At the rVV10 level, 2H-tungsten diselenide (remark: doubtful: two programs disagree under rVV10) shows a lattice thermal conductivity κ$_L$ along c at 300 K of 2.917 W/m-K. As measured, it has a thermal conductivity of 2.45 W/(m K) (along c, 295 K, time-domain thermoreflectance). According to DFT-LDA, hexagonal LuPt$_2$Al$_3$ (P6/mmm, #191) has a cell volume per atom of 16.5 Å3/atom. At the hybrid DFT (HSE06) level, hexagonal YMnPb (P6$_3$/mmc, #194) shows a v$_t$ (polycrystal) of 2.236 km s⁻¹ and an elastic Debye temperature θ$_D$ of 253.4 K. According to DD-RSH-CAM, tetragonal lanthanum oxyselenide (I4/mmm, #139) (-0.5% equibiaxial strain in (001)) has a computed smallest valence-to-conduction band gap at the same k-point of 3.963 eV. At the r²SCAN+rVV10 level, PtTe5 (Cmmm) shows a computed VBM–CBM gap of 0.00 eV. At the evGW@r²SCAN level, orthorhombic Rb$_2$PdF$_2$Br$_2$ (Pmm2, #25) shows a computed VBM–CBM gap of 5.13 eV. According to PBEsol0, InAlPSb (R3m) (+2.4% uniaxial strain along [1-100]) has a computed smallest valence-to-conduction band gap at the same k-point of 0.617 eV. At the DFT (r2SCAN) level, CaPdAg (Imma) shows an electron-phonon resistivity at 300 K of 7.9 μΩ cm. At the r²SCAN+D3(BJ)-ATM level, gamma-dicalcium silicate (remark: without LO-TO splitting) shows a highest-frequency Γ mode without LO–TO splitting of 941 cm^-1. According to DFT (PBEsol), tetragonal Y$_3$HfZn$_4$ (P4/mmm, #123) (cell parameters taken from Sc$_3$HfZn$_4$) has a density of states within about 0.2 eV of the Fermi energy of 0.999 states/eV per atom. According to r²SCAN+D3(BJ), bixbyite gallium oxide (at 6 GPa) has a computed VBM–CBM gap of 3.55 eV. Measurements on Ga2O3 (β, monoclinic) at ambient pressure find a band gap of 4.8 eV (approximate). According to SCAN, orthorhombic NbPt$_2$Cu (Pmmm, #47) (remark: doubtful: it includes the strain energy of another functional's geometry) has an enthalpy of formation of -0.64 eV atom⁻¹.